Simulation summary

At the r²SCAN+rVV10 level, As4S4TeSe [Imm2] (+1.5% uniaxial strain along [100]) shows a calculated E$_{gap}$ of 1.7 eV. At the vdW-DF level, orthorhombic ordered W$_{0.75}$Mo$_{0.25}$Se$_{2}$ [Pmm2] (+1.5% (010) biaxial strain, out-of-plane dimension fixed) (remark: doubtful) shows an effective mass of electrons of 0.76 m0. As measured, unstrained CdSe (P63mc) has a volume of 28.05 Å³/atom (diffraction). According to PBE+D3(BJ), wurtzite cadmium selenide [P6$_{3}$mc] (biaxially strained by -1.2% in the (0001) plane) has a V/N of 28 Å³/atom. At the r²SCAN level, rhombohedral AlInO$_{3}$ [R3m] shows a formation energy per atom of -2.6 eV/atom. According to LDA, trigonal Co$_{3}$Fe [P$\bar{3}$m1] (P$\bar{3}$m1-ordered, unlike-pair fraction 25%) (remark: doubtful: it includes the strain energy of another functional's geometry) has an energy relative to the ordered P$\bar{6}$m2 structure of -0.110 meV per atom. At the LDA level, GeSi2O6 [C2] (+2.4% uniaxial strain along [001]) shows a V/N of 12 Å³/atom. At the HSE06@PBE level, LaTaO4 [P-4m2] shows a calculated E$_{gap}$ of 3.9 eV. Experiment gives MgZn2 (η', distorted Ni2In (B8_2) type, P21/m) a density of 4.34 g/cm³ (density from lattice constants, precipitate in Al-Zn-Mg alloy, electron diffraction). According to GGA-PBEsol, C15 MgZn2 [Fd-3m] has a density ρ of 5.385 g cm⁻³, a ⟨d$_{NN}$⟩ of 2.714 Å, a lattice parameter a of 7.259 Å and an average of the 6 shortest interatomic distances from the Zn site of 2.567 Å.